Simulation summary

Compound	Space group	Case	Functional	Remark	Result	observed
β-quartz SiO$_2$	-	(0001) biaxial strain, ε = -3%	PET-OMat-S+D3(BJ) (machine-learned potential)	-	volume 13 A^3/atom	unstrained SiO2 (P6222): volume = 13.23 Å³/atom (diffraction)
TiTaCV	R3m, #160	-	MACE-MPA-0 (machine-learned potential)	-	formation energy from the elements -0.3 eV atom⁻¹	-
CuBiV$_2$O$_7$	C2, #5	-	PET-OMAD-S (machine-learned potential)	-	lowest zone-centre optic mode frequency (negative when imaginary) 40.62 cm^-1	-
WTiC$_2$	P3m1, #156	-	PBEsol	-	formation energy from the elements 0.1 eV atom⁻¹	-
Pb3ZrHfSnO9	Pm	-	PBEsol	-	volume 14 A^3/atom	-
CdZn2O3	Imm2	-	PBE	-	maximum first-shell bond length around zinc 2.017 Å	-
MoTiSr2O6	I4/m	(110)-plane biaxial strain: +2%	LDA	-	density of states within about 0.2 eV of the Fermi energy 0.336 states/eV per atom; largest on-site spin moment 0.000 Bohr magnetons	-
GeBiSbSe$_4$	Cm, #8	-	PBE0@PBE	-	calculated bandgap energy 0.7 eV	-
Zn2SSe	R-3m	-	PBEsol	-	density of states within about 0.2 eV of the Fermi energy 0.228 states/eV per atom; Fermi velocity averaged over the Fermi surface 4.039 10⁵ m/s	-
Al$_7$P$_3$As$_4$	C2, #5	(001) biaxial strain, ε = -1%	PBE	doubtful	average electron effective mass 0.33 m0	-
Y$_4$GaSb	R-3m, #166	-	PBEsol	-	formation energy from the elements -0.5 eV atom⁻¹	-
NbWSe$_4$	Cmmm, #65	-	PBEsol	without LO-TO splitting	highest Γ-point phonon frequency 279 cm^-1	-